## WC-type TaC (space group P-6m2)
PBE results
volume per atom: 11.6 Å3/atom
measured: TaC (Fm-3m): volume = 11.04 Å³/atom (diffraction)